1. TiCu3LiS4 in P-43m: HSE06 E_f -1.0 eV atom⁻¹
2. AlVO4 in P3121: r2SCAN+U cell volume per atom 15 Å3/atom
3. Mn2Bi3SbSeS7 (0 0 1) surface in P21/m, another cut of the same face: r2SCAN+rVV10 surface energy per unit area 0.5 J m-2
4. PdRb2Si5S12 in P4/n: r2SCAN E_f -0.9 eV atom⁻¹
5. TcAl7MgAg7F32 in P1: r2SCAN G 34 GPa, modulus of elasticity in tension 87 GPa
6. Zr3Ru4Al12 in P63/mmc: r2SCAN D_calc 5.56 g/cm³, formation energy with respect to competing phases 1 meV/atom, cohesive energy per atom 5.20 eV atom⁻¹, density of states at the Fermi level 0.26 per eV per atom
7. ZnMoN2 in R3m, (11-20) surface: r2SCAN surface energy per unit area 2.5 J m-2
8. CuSc (1 0 0) surface in Cmcm: r2SCAN WF 3.5 eV
9. ordered NiGe0.8Si0.2 in P21/c: r2SCAN G 73 GPa, modulus of elasticity in tension 188 GPa
10. CuSe2O6 in Cc, (010) surface: r2SCAN+U+rVV10 E_vac − E_VBM 8.0 eV
11. CoLaO3 in I4/mcm: r2SCAN+U D_calc 7.42 g/cm³; vs expt.: CoLaO3 (R-3c): density = 7280 kg/m³ (298 K, theoretical density from lattice constants)
12. defect chalcopyrite In2ZnSe4: r2SCAN+rVV10 cell volume per atom 27 Å3/atom; vs expt.: volume = 26.60 Å³/atom (diffraction)
13. fluorite-type LaH2 in Fm-3m: r2SCAN net magnetic moment μ 0.0 μB/atom
14. SnZn2Rh4Ge in P4/mmm: r2SCAN+rVV10 E_f -0.5 eV atom⁻¹
15. wurtzite BeSe (10-10) surface in P63mc, against: CdTe: HSE06, as a correction to r2SCAN+rVV10 HSE06 ionisation potential (IP) 6.38 eV, electron affinity (EA) from the HSE06 hybrid functional 2.26 eV
16. ordered Ga0.25Al0.75Sb in I-42m: r2SCAN D_calc 4.52 g/cm³, formation energy with respect to competing phases 2 meV/atom, cohesive energy per atom 3.23 eV atom⁻¹